Calculated properties

Compound, Symmetry, System, experimental value, Method, Remark, Result
Li5Mn2Fe3O10, "P-1, no. 2", -, -, r²SCAN+U, -, magnetic moment per atom 0.00 Bohr magnetons per atom
NiTaO4, I41md, "neutral O vacancy, O-rich", -, r²SCAN+U, -, defect formation energy 1.10 eV
Sr2Fe2O5, "Pbam, no. 55", -, -, r²SCAN+rVV10, -, elongation of the equilibrium morphology 1.12; flatness of the Wulff polyhedron 1.06; Wulff-averaged surface energy 1.249 J/m2; energy of formation for a particle 5 nanometres in size -2.316 eV/atom; sphericity Ψ of the equilibrium particle shape 0.93
Sc3VO6, "R-3, no. 148", -, -, r²SCAN+rVV10, the magnetic order is undecided, magnetic moment per atom 0.20 Bohr magnetons per atom
PbTb2Te4, P2/m, -, -, r²SCAN+rVV10, -, bulk modulus B 38 GPa
DyPt2In, P63/mmc, (10-12) surface, -, DFT (PBEsol), -, vacuum work function 3.91 eV
BiIrO4, "C2/c, no. 15", -, -, DFT (r2SCAN), -, magnetic moment per atom 0.00 Bohr magnetons per atom
K3Bi2, "C2/c, no. 15", -, -, r²SCAN+rVV10, -, shear modulus 7 GPa; Young's modulus 18 GPa
LiSnP, "R-3m, no. 166", -, -, r²SCAN+rVV10, -, magnetic moment per atom 0.00 Bohr magnetons per atom
KCu2NbS4, "Ama2, no. 40", -, -, DFT (r2SCAN), -, self-trapping energy EST for electrons 0.07 eV; self-trapped electron level depth 0.34 eV
Pb4(CO3)I6·H2O(001) surface, "P21/m, no. 11", -, -, r²SCAN+rVV10, -, semilocal IP 5.58 eV; semilocal electron affinity χ = E_vac − EC 3.15 eV
ordered Zr0.75Ti0.25C, "Cmmm, no. 65", -, -, DFT (r2SCAN), -, heat of formation -0.94 eV/atom
antiperovskite Ca3PbO(210) surface, -, -, -, r²SCAN+rVV10, -, specific surface energy 1.19 J/m2
Zn2SnGeN4, "Pmn21, no. 31", manganese-on-zinc substitution (MnZn), -, the study of a defect in HSE06 (with r²SCAN's lattice and size correction), -, "donor ionisation energy EC − ED calculated with HSE06 1.35 eV; distance of the deepest charge transition level from the closer band edge, calculated with HSE06 0.62 eV"
AcAs5(100) surface, "P21/m, no. 11", -, -, DFT (r2SCAN), -, valence band maximum below the vacuum level 4.00 eV
CsTa(PO4)2, "C2/m, no. 12", -, -, hybrid DFT (HSE06), -, calculated minimum direct energy gap 5.17 eV; crystal density 4.00 g cm⁻³; ΔE vs. competing phases -28 meV atom⁻¹
Er2Pd5Au5(31-3) surface, "C2/m, no. 12", -, -, RPBE, -, specific surface energy 0.86 J/m2
LaSc7In8Se16, "C2/m, no. 12", -, -, HSEsol, -, magnetic moment per atom 0.00 Bohr magnetons per atom
TlHP2O7, P21/c, -, "volume 12.65 Å³/atom (295 K, diffraction)", r²SCAN+rVV10, -, volume per atom 12.7 Å³/atom
Ba2SrSeO6, "Fm-3m, no. 225", -, -, DFT (r2SCAN), -, r2SCAN electronic dielectric constant 3.82
Y4N3, C2/m, -, -, DFT (r2SCAN), -, crystal density 5.49 g cm⁻³; ΔE vs. competing phases 33 meV atom⁻¹; cohesive energy of the solid 6.05 eV/atom; N(EF) 0.30 per eV per atom
ThRu3Si2(20-21) surface, "P6/mmm, no. 191", -, -, DFT (r2SCAN), -, specific surface energy 1.91 J/m2
Ca2Ag2Hg, "C2/m, no. 12", -, -, DFT (PBEsol), -, Wulff-averaged surface energy 0.76 J/m2; surface area fraction of the dominant form on the equilibrium crystal shape 22 %; flatness of the Wulff polyhedron 1.08; elongation of the equilibrium morphology 1.03; sphericity Ψ of the equilibrium particle shape 0.95; energy of formation for a particle 5 nanometres in size -0.260 eV/atom
aurihydrargyrumite (Au6Hg5), -, (10-10)-oriented surface, -, DFT (r2SCAN), -, vacuum work function 4.60 eV
InGaAl2O6, "C2/c, no. 15", -, -, r²SCAN+rVV10, -, crystal density 4.84 g cm⁻³; ΔE vs. competing phases 121 meV atom⁻¹; cohesive energy of the solid 5.61 eV/atom
Bi2GeTe4(0001) surface, "R-3m, no. 166", -, -, r²SCAN+D4, -, specific surface energy 0.12 J/m2
Mg2ZnS3, Cmc21, -, -, DFT (r2SCAN), -, shear modulus 24 GPa; Young's modulus 65 GPa
Sc6Se5(131) surface, "C2/m, no. 12", -, -, DFT (r2SCAN), -, vacuum work function 3.12 eV
Zn2GaO2N, Cmc21, -, -, evGW0 from r²SCAN, -, evGW0 direct band gap 3.29 eV
ZrSnO4, P2/c, neutral O vacancy, -, r²SCAN with the RPA's correction, -, V_O formation energy (RPA-corrected) 4.94 eV
Ti2Si, I4/mcm, (111) surface, -, DFT-LDA, -, vacuum work function 4.16 eV
Al2GeTe, "P-3m1, no. 164", -, -, r²SCAN+rVV10, -, heat of formation -0.14 eV/atom